First-principles data

Pb3ZrNb2O9 (Cm) by r2SCAN meta-GGA (remark: doubtful: it includes the strain energy of another functional's geometry) => E_f -2.33 eV/atom
ordered InP0.5As0.5 (P3m1) by DFT (PBEsol) => a-axis lattice constant 4.221 Å, c 6.938 Å, ρ_calc 5.204 g cm⁻³, ⟨dNN⟩ 2.572 Å, shortest interatomic distance involving In 2.555 Å
scandium mononitride (P-6m2) by rev-vdW-DF2 => mean atomic volume 11.7 Å3/atom [experiment: ScN (Fm-3m): volume 11.46 Å³/atom (diffraction)]
AlScFe2O6 (R3) by DFT (PBE) => net magnetic moment μ 0.00 μB per atom
ordered Ga0.5Al0.5Sb (P-4m2), biaxial ε∥ = -3%, (001) plane by RPBE => wavenumber of the lowest-lying optical phonon at the Brillouin zone centre (negative if imaginary) 57.85 cm^-1
ordered Sn0.5Ge0.5O2 (P321), at p = 2 GPa by DFT (PBEsol) => mean atomic volume 19.3 Å3/atom
ordered BiInSe1.5Te1.5 (Cm) by PBE+D3(BJ) => E_f -0.24 eV/atom
ordered Hg0.5Zn0.5S0.5Se0.5 (P3m1), biaxial ε∥ = -1%, (11-20) plane by DFT (PBEsol) => total energy per atom referenced to zero strain 1.428 meV per atom, average in-plane stress (tensile positive) -0.907 GPa
ordered Zr0.5Ti0.5O2 (Pmmm), [001] axis strained by +2%, remaining dimensions unchanged by DFT (PBE) (remark: doubtful) => conduction-band effective mass 1.12 m0
NbW2 (P-3m1) by revPBE => mean atomic volume 16.8 Å3/atom
Mn2AlSn2 (Cmce) by DFT (PBE) => max. atomic spin moment ms 2.510 μB
ordered In0.5Al0.5N (Cm), [100] axis strained by +3%, remaining dimensions unchanged by r2SCAN+D4 => calculated energy gap 1.66 eV [experiment: In0.5Al0.5N (alloy, wurtzite, P63mc): optical gap 2.56 eV (film, sputtered on sapphire, degenerate n-type 10^20-10^21 cm-3, Burstein-Moss shifted)]
NaLiSbNbS6 (R3), [0001] axis strained uniaxially by +3% by HSE06@PBE => calculated energy gap 1.35 eV
Zn3CTe (Pmmm) by PBE+SOC => calculated energy gap 0.00 eV
Co3Pd3In2Bi2 (Pmm2) by DFT (PBEsol) => a-axis lattice constant 4.385 Å, cell length b 5.299 Å, c 7.612 Å, ρ_calc 10.74 g cm⁻³, ⟨dNN⟩ 2.528 Å
GeZrO4 (P-4m2) by DFT (PBEsol) => ρ_calc 5.976 g cm⁻³, ⟨dNN⟩ 1.951 Å, a-axis lattice constant 3.434 Å, c 5.369 Å, avg. NN distance at the Ge site (4 neighbors) 1.919 Å
EuTiO3 (Pm-3m), +1% biaxial strain in the (001) plane by DFT (PBEsol) => ρ_calc 6.953 g cm⁻³, ⟨dNN⟩ 2.105 Å, shortest bond length from Eu to its first coordination sphere 2.749 Å, maximum distance from Eu to its first-shell neighbors 2.770 Å, ε⊥ (normal to the (001) plane) -0.576 % [experiment: unstrained EuTiO3 (perovskite type, Pm-3m): density 6.952 g/cm³ (X-ray cell volume)]
Hg3SeTe2 (C222) by DFT (PBE) => mean atomic volume 31.0 Å3/atom
NbWS3Se (C2/m), biaxial ε∥ = +0.75%, (100) plane by PBE+D3(BJ) => calculated energy gap 0.00 eV
antiperovskite Fe3ZnC by WC => net magnetic moment μ 0.81 μB per atom
ordered PbSe0.5Te0.5 (P4mm), [001] axis strained uniaxially by +1% by DFT (PBEsol) (remark: without LO-TO splitting) => top zone-centre optical mode 102 cm^-1
Pb3GeTeSe3 (Cm) by r2SCAN meta-GGA (remark: without LO-TO splitting) => top zone-centre optical mode 187 cm^-1
In5Bi3 (I4/mcm) by PET-OMAD-S (machine-learned potential) => mean atomic volume 27.9 Å3/atom
ordered In0.75Ga0.25Se0.75S0.25 (P3m1), biaxial ε∥ = -0.8%, (0001) plane by PBE+D3(BJ) => a-axis lattice constant 3.895 Å, c 16.39 Å, ρ_calc 5.268 g cm⁻³, ⟨dNN⟩ 2.578 Å, shortest bond length from S to its first coordination sphere 2.538 Å, maximum distance from S to its first-shell neighbors 2.538 Å